DFT results

When U2NiZnSn2 (P-6m2) (+2% biaxial strain in the (0001) plane) is calculated with GGA-PBEsol, the lattice constant a is 4.922 Å, the unit-cell parameter c is 5.582 Å, the density is 11.88 g/cm3, the average nearest-neighbor distance ⟨dNN⟩ is 2.790 Å, the shortest Zn nearest-neighbour distance is 2.791 Å and the longest center-to-vertex distance in the Zn coordination polyhedron is 3.166 Å.
We ran r²SCAN on Sc3InS6 (Cmc21) and found that its density is 3.547 g/cm3, its average nearest-neighbor distance ⟨dNN⟩ is 2.507 Å, its lattice constant a is 10.20 Å, its cell length b is 12.82 Å, its unit-cell parameter c is 6.330 Å and its mean Sc-site bond distance (CN = 7) is 2.690 Å.
When hcp lithium is calculated with HSE12s, the mean atomic volume is 20.9 Å³ per atom. As measured, Li (P63/mmc) has a volume of 21.34 Å³/atom (78 K, diffraction).
When ordered Zr0.75Ti0.25O2 (P-43m) is calculated with HSE (remark: doubtful), the harmonic average of the effective mass of holes over crystal directions is 2.301 m_e.
We ran PET-OMat-S (machine-learned potential) on NbMo2Pt2Si6 (Cm) and found that its mean atomic volume is 14.6 Å³ per atom.
We ran AM05 on Hf2BiAs (R-3m) and found that its wavenumber of the lowest-lying optical phonon at the Brillouin zone centre (negative if imaginary) is 100.8 cm⁻¹.
When Hg5BeS3Se3 (P3m1) is calculated with SCAN (remark: doubtful: it includes the strain energy of another functional's geometry), the E_f is -0.25 eV atom⁻¹.
We ran TASK on TiNi2Si6 (P-3m1) (-3% biaxial strain in the (0001) plane, other dimensions held) and found that its density of states within about 0.2 eV of the Fermi energy is 0.285 states/eV per atom.